Simulation summary

TiVN [P21/c, no. 14] by r²SCAN -> resistivity times mean free path along worst axis 25.8 ×10⁻¹⁶ Ω m²
Sc6Mg5Sn [Cmmm] by r²SCAN -> volume 22.8 Å³ per atom
La4B4Br5 [C2/m] by r2SCAN+rVV10 -> colour CIELAB (L*) 60, colour CIELAB (a*) -14, colour CIELAB (b*) 12, colour CIELAB (C*) 19
PdAg3 [Pm-3m] by r²SCAN -> reflectance (450 nm) 48 %, reflectance (550 nm) 61 %, reflectance (633 nm) 67 %, reflectance (650 nm) 67 %
KNd(CO3)2 [Pmn21] by r²SCAN -> mean electron effective mass 2.10 electron masses
MnPd2F8 [C2/c, no. 15] by r2SCAN+U -> mean Bader basin volume (Mn) 8.9 Å³, mean Bader basin volume (Pd) 13.3 Å³, mean Bader basin volume (F) 14.0 Å³
Li5MgAu6 [P2/m, no. 10] by r²SCAN -> plasma frequency 7.16 eV, rms Fermi velocity 11.0 ×10⁵ m/s, resistivity times mean free path 11.2 ×10⁻¹⁶ Ω m², lowest plasma frequency 6.97 eV, highest plasma frequency 7.40 eV, resistivity times mean free path along best axis 10.6 ×10⁻¹⁶ Ω m²
Sr2RhIr3Sn4 [P-4m2] by r²SCAN -> states at the Fermi level 0.49 per eV per atom
RbAgCeBr5 [C2/c] by r2SCAN+U -> nearest neighbours (Ag–Br) 2.68 Å, nearest neighbours (Ce–Br) 2.91 Å, nearest neighbours (Rb–Br) 3.43 Å
CaZrIr2 [P4/mmm] by r²SCAN -> field gradient Vzz (Ca) -2.19 ×10²¹ V/m², field gradient's asymmetry (Ca) 0.00, quadrupole coupling size (Ca) 2.16 MHz, highest NQR line (Ca) 0.464 MHz, field gradient Vzz (Zr) -0.92 ×10²¹ V/m², field gradient's asymmetry (Zr) 0.00
TiRhIrAl [F-43m] by r²SCAN -> magnetisation 0.17 T, spin polarisation at Fermi level 25 %
La2CuGaAl6 [P4mm] by r²SCAN -> electrons per atom (filled shells, Ga 4s) 1.0, band centre from the Fermi level (filled shells, Ga 4s) -7.43 eV, electrons per atom (filled shells, Ga 4p) 2.3, band centre from the Fermi level (filled shells, Ga 4p) -3.39 eV, electrons per atom (filled shells, Al 3p) 2.1, band centre from the Fermi level (filled shells, Al 3p) -3.37 eV
Ga2O3 [Pbcn] by r²SCAN -> volume 9.4 Å³ per atom [observed: Ga2O3 (C2/m): volume 10.44 Å³/atom (273 K, diffraction)]
Y2RuInC [P4/mmm, no. 123] by r²SCAN -> formation energy -0.53 eV per atom
Ge3P4 [P-43m, no. 215] by HSE -> calculated least direct gap 0.82 eV, calculated band gap with spin-orbit coupling 0.77 eV
EuIF [P4/nmm, no. 129] by r2SCAN+rVV10 -> mean Bader basin volume (Eu) 19.4 Å³, mean Bader basin volume (I) 44.6 Å³, mean Bader basin volume (F) 13.3 Å³
Na3Y2US6 [C2/m] by r²SCAN -> energy above hull 8 meV/atom, cohesive energy 4.90 eV/atom, density 4.04 g/cm³, formation energy with spin-orbit coupling -2.000 eV/atom
TlAgMn2Br6 [C2/c, no. 15] by r2SCAN+U+rVV10 -> electrons per atom (filled shells, Tl 6s) 2.0, band centre from the valence band top (filled shells, Tl 6s) -3.45 eV, electrons per atom (filled shells, Tl 6p) 0.9, electrons per atom (filled shells, Ag 4d) 9.9, band centre from the valence band top (filled shells, Ag 4d) -2.16 eV, electrons per atom (filled shells, Mn 3d) 5.2
Sr3FeGe2O9 [P-3m1] by r2SCAN+U -> nearest neighbours (Ge–O) 1.89 Å, nearest neighbours (Fe–O) 1.95 Å, nearest neighbours (Sr–O) 2.69 Å
Mn2Te2S [R-3m] by r2SCAN+rVV10 -> nearest neighbours (Mn–S) 2.60 Å, nearest neighbours (Mn–Te) 2.72 Å
Ba3SrU2O9 [C2, no. 5] by r2SCAN+U -> calculated least direct gap 2.66 eV, calculated band gap with spin-orbit coupling 2.28 eV
CuMn4PaS8 [R3m, no. 160] by r²SCAN -> net magnetic moment 0.57 μB per atom
BaCu2 [P6/mmm] by r²SCAN -> colour CIELAB (L*) 75, colour CIELAB (a*) 4, colour CIELAB (b*) -1, colour CIELAB (C*) 4
SrYNi2P2 [P-3m1] by r²SCAN -> interband ε2 (3 eV) 4.7, interband ε2 (5 eV) 7.1
CrNi5Rh6 [Cmmm] by r²SCAN -> nearest neighbours (Ni–Rh) 2.58 Å, nearest neighbours (Cr–Rh) 2.59 Å
V4Mo4Cr [I4/mmm] by r²SCAN -> width of hyperbolic range 0.00 eV, mean interband ε2 from 800 to 2500 nm 45
SrMgPd2Zn2 [P-3m1] by r²SCAN -> interband ε2 (3 eV) 6.1, interband ε2 (5 eV) 3.1
RhAg2Au8 [C2/m, no. 12] by r²SCAN -> mean Bader charge (Rh) 0.06 e, mean Bader charge (Ag) 0.28 e, mean Bader charge (Au) -0.08 e
In2BrCl [Amm2, no. 38] by r2SCAN+rVV10 shifted to the HSE06 gap -> refractive index at 589 nm (along a) 3.38, refractive index at 589 nm (along b) 2.73, refractive index at 589 nm (along c) 3.00
Bi4O5F2 [P-1, no. 2] by r²SCAN -> r2SCAN gap without the coupling 2.87 eV
DyTiO3Cl [C2/m, no. 12] by r²SCAN -> mean Bader charge (Dy) 2.20 e, mean Bader charge (Ti) 2.34 e, mean Bader charge (O) -1.26 e, mean Bader charge (Cl) -0.77 e
U2Co3Al [P63/mmc, no. 194] by r²SCAN -> nearest neighbours (Co–Al) 2.43 Å, nearest neighbours (U–U) 2.64 Å